| compound | symmetry | system | functional | remark | Debye temperature from elastic wave velocities [K] | expt. |
|---|---|---|---|---|---|---|
| RhSbS | Pmn21 | - | GGA-PBEsol | - | 376.0 | - |
| CdAuF5 | P-1 | - | HSE | - | 185.4 | - |
| MnFeSi2 | P4/mmm | - | r²SCAN | - | 685.7 | - |
| NbMoCr2C2 | Pm | - | GGA-PBEsol | - | 635.7 | - |
| beta-Y2Si2O7 | C2/m | - | GGA-PBEsol | - | 545.3 | - |
| InAlSe2 | Cm | - | GGA-PBEsol | - | 198.2 | - |
| TaCoRuAl5 | Pmm2 | - | r²SCAN | - | 400.4 | - |
| TiOsFeAl | F-43m | - | r²SCAN | - | 407.5 | - |
| HfCd | P4/nmm | - | r²SCAN | - | 224.9 | - |
| Ti2NbAl | P4/mmm | on the lattice of Ti2MoAl | GGA-PBEsol | - | 435.0 | - |
| EuI3O9 | P21/c | - | r²SCAN | - | 277.4 | - |
| Nb3B4 | Immm | - | r²SCAN | - | 815.3 | - |
| Sr2SiO4 | I4/mmm | - | vdW-DF-C09 | - | 586.0 | - |
| LuV2 | P6/mmm | - | GGA-PBEsol | - | 264.5 | - |
| RuPt4NiGe4 | Amm2 | - | r²SCAN | - | 285.6 | - |
| Ti5Cd3 | Cmmm | - | r²SCAN | - | 346.3 | - |
| Ge2Si2C | Imm2 | - | PET-OMat-S (machine-learned potential) | - | 493.9 | - |
| ZrAl2N | Cmmm | - | r²SCAN | - | 539.7 | - |
| B2 CoAl | - | - | r²SCAN | - | 673.3 | Debye temperature = 630 K (calorimetric, adiabatic low-temperature calorimetry) |
| BaN6 | P21/m | - | GGA-PBEsol | - | 260.9 | - |
| kesterite Cu2ZnSiS4 | I-4 | on the lattice of Cu2ZnGeS4 | HSE | - | 380.0 | - |
| Li2SiSe3 | Cc | - | GGA-PBEsol | - | 216.5 | - |
| Ti3Pt2Ni | P21/m | - | r²SCAN | doubtful: it relaxed to a cell whose proportions differ from the given one's by over 8% | 284.3 | - |
| CdTeSe2 | C2/m | - | optB88-vdW | - | 196.9 | - |